DFT results

formula; symmetry; functional; result; experiment
Bi3Cl7Po; P3m1; r2SCAN+rVV10; atomic volume 33.0 Å³ per atom; -
CaNb2O4; Pbcm; r2SCAN; "band-gap shift per unit pressure 13.0 meV/GPa; calculated volume deformation potential of the band gap a_V -2.13 eV; calculated volume deformation potential of the minimum direct band gap -1.61 eV; hydrostatic bulk modulus 164 GPa"; -
CdCeNi4; F-43m; r2SCAN; atomic volume 14.3 Å³ per atom; volume = 14.72 Å³/atom (diffraction)
Cs2PuS4Y; P2/m; HSE06; calculated bandgap 1.88 eV; -
Pd7Al2Si2; Imm2; r2SCAN; ΔH_f -0.70 eV per atom; -
BaNiGe2; R-3m; r2SCAN; "C11 134 GPa; C12 53.0 GPa; C13 42.9 GPa; C33 109 GPa; C44 46.4 GPa; C14 24.6 GPa"; -
Ge3Ta3Ti2; P63/mcm; r2SCAN; "⟨V_Bader⟩(Ti) 10.2 Å³; ⟨V_Bader⟩(Ta) 16.8 Å³; ⟨V_Bader⟩(Ge) 19.2 Å³"; -
GaRhRuZr; F-43m; r2SCAN; "CIELAB lightness 75; CIELAB a* 4; CIELAB b* 6; CIELAB chroma 7"; -
O2Pu2S; P63/mmc; HSE06; calculated lowest direct bandgap 1.82 eV; -
CuGa3Ni5; P63/mcm; r2SCAN; atomic volume 11.6 Å³ per atom; -
InPd3Sn2; Cmcm; r2SCAN; "number of electrons in occupied 5s states per Sn atom 1.5; tin 5s band centre (filled states only, Fermi level at zero) -7.35 eV; number of electrons in occupied 5p states per Sn atom 2.4; tin 5p band centre (filled states only, Fermi level at zero) -3.13 eV"; -
F2La2SSe; P4mm; r2SCAN; "in-plane (ab) hole effective mass 1.3 m0; hole mass parallel to the c-axis 1.3 m0"; -
Ge3Ni2Sc2; Cmcm; r2SCAN; ΔH_f -0.71 eV per atom; -
ordered CaPt2In0.5Ga1.5; P-4m2; r2SCAN; "bandwidth of hyperbolic dispersion 0.00 eV; mean imaginary part of the interband dielectric function from 800 to 2500 nm 46"; -
C14H8Br2S2; C2/c; r2SCAN+rVV10; "sulfur electric field gradient (V_zz) -23.5 ×10²¹ V/m²; EFG asymmetry parameter η at the S site 0.77; magnitude of e²qQ/h at the S site 39.4 MHz; highest NQR transition frequency for S 21.5 MHz; bromine electric field gradient (V_zz) 73.7 ×10²¹ V/m²; EFG asymmetry parameter η at the Br site 0.08"; -
Sr2GaSn3; Cm; r2SCAN; mean imaginary part of the interband dielectric function from 800 to 2500 nm 24; -
Gd3Al4CmO12; Pm; r2SCAN; "Cm 6d orbital occupancy per atom 1.2; ε_6d − E_VBM (Cm, occupied states) -3.48 eV; Cm 5f orbital occupancy per atom 7.1; ε_5f − E_VBM (Cm, occupied states) -0.85 eV; number of electrons in occupied 2p states per O atom 5.0; normalized first moment of the occupied O 2p projected density of states about the VBM -2.95 eV"; -
Am; P63/mmc; r2SCAN; ⟨V_Bader⟩(Am) 33.8 Å³; -
BaCuLuSeTe2; Cmcm; r2SCAN+rVV10; "electron effective mass along [100] 0.26 m0; effective electron mass in the b direction 0.61 m0; electron effective mass along c 0.74 m0"; -
LiAgPbBr4; Imma; r2SCAN shifted to the HSE06 gap + SOC; "RI (long-wavelength limit) 2.10; high-frequency dielectric constant 4.39; n at 589 nm 2.20; long-wavelength birefringence 0.054; Δn at 589 nm 0.059; Abbe coefficient 13"; -
shortite C3Ca2Na2O9; -; r2SCAN; "energy above the ground-state hull 0.0 meV/atom; cohesive energy 5.66 eV per atom; density ρ 2.64 g/cm³"; density = 2.6 g/cm³ (shortite, printed as specific gravity)
BaN3W; P1; r2SCAN; electron band mass 0.93 m0; -
LaPRu2Si; I4mm; r2SCAN; calculated bandgap 0.00 eV; -
Cl3Cs2IPb; I4mm; r2SCAN+rVV10; "d_NN(Pb–Cl) 2.80 angstrom; d_NN(Pb–I) 3.25 angstrom; d_NN(Cs–Cl) 3.54 angstrom"; -